Simulation summary

Within DFT-PBEsol, ilmenite-type CuVO3 (space group R-3) is found to have a K_0 of 175 GPa. Within DFT-PBEsol, ordered In0.25Ga0.5Al0.25Sb (space group I-4) (+3% uniaxial strain along [110], other dimensions held) is found to have an energy relative to the unstrained structure of 7.345 meV/atom and a uniaxial tensile stress (negative in compression) of 2.514 GPa. Y4SbS3 (space group I4/mmm) was studied in PET-MAD-S 1.6 (machine-learned potential) (remark: without LO-TO splitting), where its maximum zone-center phonon frequency (no LO-TO splitting) equals 300 cm⁻¹. GeSi10C (space group P3m1) was studied in LAK, where its volume per atom equals 19.1 A^3/atom. epsilon1-Cu3Ge (space group Pmmn) (+1.5% biaxial strain in the (001) plane, other dimensions held) was studied in MS0, where its DOS within ~0.2 eV of E_F equals 0.269 states/eV per atom. Within DFT-r2SCAN, ordered Ga1.5Al0.5NP (space group P3m1) (-0.75% uniaxial strain along [11-20]) is found to have a volume per atom of 15.5 A^3/atom. Within DFT-HSE06, LaYO3 (space group P3m1) is found to have a calculated VBM–CBM gap of 5.48 eV. CdIr2Sn2 (space group P-3m1) (+3% biaxial strain in the (0001) plane) was studied in PBEsol+SOC, where its DOS within ~0.2 eV of E_F equals 0.541 states/eV per atom. BaPtSb2 (space group P2/m) was studied in MACE-MPA-0 (machine-learned potential) (remark: without LO-TO splitting), where its maximum zone-center phonon frequency (no LO-TO splitting) equals 172 cm⁻¹. Within DFT-PBEsol, ordered In0.25Ga0.25Al0.5Sb (space group P-4m2) (remark: doubtful: two programs disagree under PBEsol) is found to have an effective mass of electrons of 0.04 m_0. LuTl2InCl6 (space group R3) was studied in AM05, where its directionally averaged hole effective mass (harmonic mean) equals 0.940 m_0. c-BP (-3.6% uniaxial strain along [001]) was studied in GFN1-xTB (tight binding), where its volume per atom equals 11.7 A^3/atom. As measured, unstrained BP (F-43m) has a volume of 11.77 Å³/atom (diffraction).